Computed values

* perovskite KMgF3: hybrid DFT (HSE06) enthalpy of formation -3.42 eV atom⁻¹
* LuCuP2Se6 (P31c): r²SCAN+rVV10 enthalpy of formation -0.62 eV atom⁻¹
* RbNaPtS2 (Cmc21): r²SCAN+rVV10 enthalpy of formation -1.02 eV atom⁻¹
* Cs2Sr3I8 (R-3m): DFT (r2SCAN) enthalpy of formation -1.85 eV atom⁻¹
* Li3YScSi3 (P4/nmm): DFT (PBE) enthalpy of formation -0.50 eV atom⁻¹
* CsSc(SH)4 (I-4): r²SCAN+rVV10 enthalpy of formation -0.85 eV atom⁻¹
* CsFe2Sb2O7 (P1): r²SCAN+U enthalpy of formation -1.60 eV atom⁻¹
* LuAlO3 (Imma): DFT (r2SCAN) enthalpy of formation -3.56 eV atom⁻¹
* Zn3N2 (Pn-3m): hybrid DFT (HSE06) enthalpy of formation 0.40 eV atom⁻¹; vs experimental value: Zn3N2 (cubic D5_3 type, Ia-3): formation enthalpy -22.2 kJ/mol, or -0.046 eV/atom (298 K)
* LiNiO2 (C2/m): r²SCAN+U enthalpy of formation -1.50 eV atom⁻¹; vs experimental value: LiNiO2 (R-3m): formation enthalpy -593.2 kJ/mol (powder, 298 K, high-temperature oxide melt drop solution calorimetry)
* Fe3VO6 (Ima2): r²SCAN+U enthalpy of formation -1.87 eV atom⁻¹
* Na2HoScO4 (R-3m): optB86b-vdW enthalpy of formation -2.99 eV atom⁻¹
* Cd3Zn2Al2Te8 (F222): DFT (r2SCAN) enthalpy of formation -0.55 eV atom⁻¹
* NaN3 (C2/m): DFT (r2SCAN) enthalpy of formation -0.13 eV atom⁻¹; vs experimental value: NaN3 (R-3m): formation enthalpy 22 kJ/mol (298 K)
* Heusler MgNi2In (Fm-3m): DFT (r2SCAN) enthalpy of formation -0.18 eV atom⁻¹
* Mg3FeH6 (P6_3/mmc): DFT (r2SCAN) enthalpy of formation -0.19 eV atom⁻¹
* K4Ta3NbO12 (R-3m): hybrid DFT (HSE06) enthalpy of formation -2.70 eV atom⁻¹
* LiNbCl6 (R-3): r²SCAN+rVV10 enthalpy of formation -1.69 eV atom⁻¹
* SrScO3 (Pnma): DFT (PBE) enthalpy of formation -2.78 eV atom⁻¹
* Ba2SrWO6 (C2/m): r²SCAN+rVV10 enthalpy of formation -3.06 eV atom⁻¹
* CeLuO3 (Pnma): DFT (r2SCAN) enthalpy of formation -3.74 eV atom⁻¹
* NaCaSb (F-43m): DFT (r2SCAN) enthalpy of formation -0.96 eV atom⁻¹
* SrSnS2 (P21/c): r²SCAN+rVV10 enthalpy of formation -1.51 eV atom⁻¹
* MgCoNiGa (P4/nmm): DFT (r2SCAN) enthalpy of formation -0.16 eV atom⁻¹
* AgTe3 (C2): DFT (r2SCAN) enthalpy of formation 0.04 eV atom⁻¹
* Na2RaCdSb2 (Pmc2_1): DFT (PBEsol) enthalpy of formation -0.56 eV atom⁻¹
* Li4Fe3F12 (R-3): r²SCAN+U enthalpy of formation -2.86 eV atom⁻¹
* Li2Ni3F12 (Cmm2): DFT (r2SCAN) enthalpy of formation -2.17 eV atom⁻¹
* AcAu2 (I4/mmm): DFT (r2SCAN) enthalpy of formation -0.80 eV atom⁻¹
* LiBeMoO3 (Pc): r²SCAN+U enthalpy of formation -2.29 eV atom⁻¹
* WNiBe (Pnma): DFT (r2SCAN) enthalpy of formation -0.19 eV atom⁻¹
* LiTaO3 (Im-3): DFT (r2SCAN) enthalpy of formation -2.90 eV atom⁻¹; vs experimental value: LiTaO3 (hexagonal, R3c): formation enthalpy -1419.2 kJ/mol (298 K)